Calculated properties

formula, space group, lab value, functional, result
Ba3Cr2O8, R-3m, "a = 5.757, c = 21.388 Å (diffraction)", r2SCAN0, lattice constant a 5.725 Å; lattice constant c 21.261 Å
cubic spinel CdIn2O4, -, a = 9.167 Å (spinel), SCAN, lattice constant a 9.181 Å
pyrite-type RuS2, "Pa-3, no. 205", "a = 5.6 Å (pyrite, 298 K, X-ray diffraction)", vdW-DF2, lattice constant a 5.846 Å
gallium tin sulfide Ga2Sn2S5, "Pna21, no. 33", "a = 12.41, b = 6.22, c = 10.88 Å (diffraction, on the paper's own axes)", revPBE, lattice constant a 12.968 Å; lattice constant b 6.553 Å; lattice constant c 11.220 Å
gadolinium rhodium silicide GdRh2Si2, "I4/mmm, no. 139", "a = 4.042, c = 9.986 Å (ThCr2Si2-type tetragonal, powder X-ray diffraction)", revPBE+D3, lattice constant a 4.002 Å; lattice constant c 9.884 Å
intermetallic HfAu, "P4/nmm, no. 129", a = 3.46 Å (TiCu type (B11)), LDA, lattice constant a 3.436 Å; lattice constant c 6.211 Å
L21 Co2TiSi, -, a = 5.729 Å (powder X-ray diffraction), MS2, lattice constant a 5.712 Å
sperrylite (PtAs2), -, "a = 5.94 Å (sperrylite, pyrite type, X-ray diffraction)", PBE+D3, lattice constant a 5.991 Å
scheelite-type BaMoO4, "I41/a, no. 88", a = 5.56 Å (powder XRD), optB86b-vdW, lattice constant a 5.597 Å; lattice constant c 12.741 Å
GdPt, Pnma, "a = 7.164, b = 4.458, c = 5.574 Å (diffraction, on the paper's own axes)", optB88-vdW, lattice constant a 7.168 Å; lattice constant b 4.510 Å; lattice constant c 5.643 Å
C14 TiCr2, P63/mmc, "a = 4.9, c = 7.927 Å (hexagonal, high-temperature form)", RPBE, lattice constant a 4.916 Å; lattice constant c 7.891 Å
Os, P63/mmc, a = 2.74 Å (hexagonal), RPBE, lattice constant a 2.764 Å; lattice constant c 4.360 Å